{"formula": "rock-salt SrSe", "xc": "B3LYP", "calculated lowest direct bandgap [eV]": 4.17, "observed": "smallest direct gap = 4.47 eV (single crystal, optical spectra)"}
{"formula": "delta-Y₂S₃", "xc": "RPBE", "calculated lowest direct bandgap [eV]": 1.66, "observed": "band gap = 2.58 eV (monoclinic)"}
{"formula": "rock-salt RbF", "sg": "Fm-3m", "xc": "HSE06 hybrid DFT", "calculated lowest direct bandgap [eV]": 7.63, "observed": "band gap = 10.3 eV (rock salt, mostly low-temperature values)"}
{"formula": "chalcopyrite AgGaS₂", "case": "r2SCAN-optimized structure", "xc": "PBE0", "calculated lowest direct bandgap [eV]": 2.91, "observed": "band gap = 2.65 eV"}
{"formula": "LiSrBO3", "sg": "P21/c", "case": "on the r2SCAN structure", "xc": "DD-RSH-CAM with spin-orbit coupling", "calculated lowest direct bandgap [eV]": 8.81}
{"formula": "defect chalcopyrite CdIn₂Te₄", "sg": "I-4", "case": "r2SCAN+rVV10 optimized structure", "xc": "G0W0 from r2SCAN", "calculated lowest direct bandgap [eV]": 1.87, "observed": "smallest direct gap = 1.25 eV (293 K, unpolarized, optical absorption)"}
{"formula": "åkermanite (Ca₂MgSi₂O₇)", "xc": "r2SCAN meta-GGA", "calculated lowest direct bandgap [eV]": 5.70}
{"formula": "monoclinic Li₂In₂GeS₆", "sg": "Cc", "xc": "B3LYP", "calculated lowest direct bandgap [eV]": 3.43, "observed": "band gap = 3.45 eV"}